* CuAlC2O6 [R-3]: revPBE (remark: doubtful: it includes the strain energy of another functional's geometry) energy of formation -1.41 eV/atom
* tetragonal bismuth oxychloride: PBE+D3(BJ) volume 18.6 Å³/atom; vs observed: volume 18.52 Å³/atom (diffraction)
* NiAs-type molybdenum mononitride, (0001) biaxial strain, ε = +0.75%: r2SCAN meta-GGA computed band gap 0.00 eV; vs observed: unstrained MoN (P63mc): band gap 0 eV (a metal, no gap)
* ordered In0.375Al0.625P [Cm]: BLYP+D3 hole mass (harmonic mean over directions) 0.310 m_e
* marcasite ruthenium diphosphide: HSE06@PBE computed smallest direct gap 1.700 eV
* Co3Fe2Y5Ge [Cmcm]: DFT (PBE) net moment 0.00 μB/atom
* ordered Sn0.25Si0.25Ge0.5 [P-4m2], +3.6% strain applied along the [001] axis: HSE06 hybrid DFT computed band gap 0.25 eV
* tetragonal barium titanate: DFT (PBEsol) volume 12.7 Å³/atom; vs observed: volume 12.85 Å³/atom (diffraction)